Computed values

Q: What does PBEsol give for C1 Cr2 N1 (P-6m2)?
A: The density of states N(E) averaged over approximately EF ± 0.2 eV is 0.486 states/eV per atom.

Q: What does HSE06@PBE give for Bi4 La1 Mg4 Na1 (P2/m)?
A: The calculated direct gap Eg,dir is 0.805 eV.

Task: estimate the GLLB-SC result for Si4 Sn1 (Cm) ((010) biaxial strain, ε = -1%) (remark: doubtful: the k-points may have missed a band edge, or a crossing of bands).
Answer: electron effective mass m* 0.31 m0

Q: What does PBE give for Ti2Nb3CrN6 (P3m1)?
A: The density of states N(E) averaged over approximately EF ± 0.4 eV is 0.422 states/eV per atom, the spin polarization near the Fermi level is -2.20 % and the maximum local spin moment is 2.115 μB.

Task: estimate the PBE result for O4 Si1 Sn1 (Cmmm).
Answer: Debye characteristic temperature from elastic data 706.2 K

Q: What does r2SCAN give for trigonal Se (P3221)?
A: The C33 is 81.09 GPa, the C44 is 14.21 GPa and the Poisson's ratio (Hill) is 0.270.
Experiment gives it a C33 of 83.6 GPa (single crystal), a C44 of 14.9 GPa (hexagonal, single crystal, 300 K) and a Poisson's ratio of 0.27 (trigonal, isotropic value calculated from elastic data).

Task: estimate the PBE result for In2HfZrSi2 (P-3m1) (at 2 GPa).
Answer: relative change in volume ΔV/V0 -1.953 %

Q: What does PBEsol give for a two-dimensional structure of In1 Se1 (+4% uniaxial strain along the shortest lattice vector, other dimensions fixed)?
A: The ⟨dNN⟩ is 2.667 Å, the thickness between the outermost atoms is 3.291 Å, the d_min(In–first shell) is 2.667 Å and the longest center-to-vertex distance in the In coordination polyhedron is 2.762 Å.

Task: estimate the PBEsol result for Cd2 S3 Se1 Zn2 (R3m) (ε_[0001] = -1.5%, uniaxial).
Answer: electron effective mass m* 0.11 m0

Task: estimate the r2SCAN result for Cd2 S3 Se2 Zn3 (R3m).
Answer: hole effective mass mh* harmonically averaged over directions 0.423 m0

Task: estimate the LDA result for ScGe2SbTe5 (P3m1).
Answer: electron effective mass m* 0.26 m0

Task: estimate the PET-OMat-S (machine-learned potential) result for Cd1 Mg2 O4 Zn1 (P4/mmm) (ε_[110] = -1%, uniaxial).
Answer: E_strain 0.731 meV/atom and uniaxial stress σ (positive in tension) -2.075 GPa

Task: estimate the r2SCAN result for Cd1 Hg4 Te5 (Imm2).
Answer: polycrystalline shear modulus in the Voigt-Reuss-Hill approximation 13.74 GPa, polycrystalline Young's modulus (Hill) 36.99 GPa, Poisson's ratio (Hill) 0.346, vL (polycrystal) 2.837 km/s, polycrystalline transverse sound velocity 1.376 km/s and Debye characteristic temperature from elastic data 140.0 K
As measured, Hg0.8Cd0.2Te (alloy, F-43m) has a Young's modulus of 48.1 GPa (single crystal, (111) face, Bridgman-grown).

Q: What does r2SCAN give for Al1 Ga3 In2 N6 (P31m) (ε_[1-100] = -1.5%, uniaxial)?
A: The electron effective mass m* is 0.16 m0.

Task: estimate the SevenNet-0 (machine-learned potential) result for Al2 Lu1 S6 Sc1 (P2_1/c).
Answer: bulk modulus B0 70 GPa

Q: What does PET-OMAD-S (machine-learned potential) give for Si1 Sn1 W1 (Cm)?
A: The E_form is 0.08 eV per atom.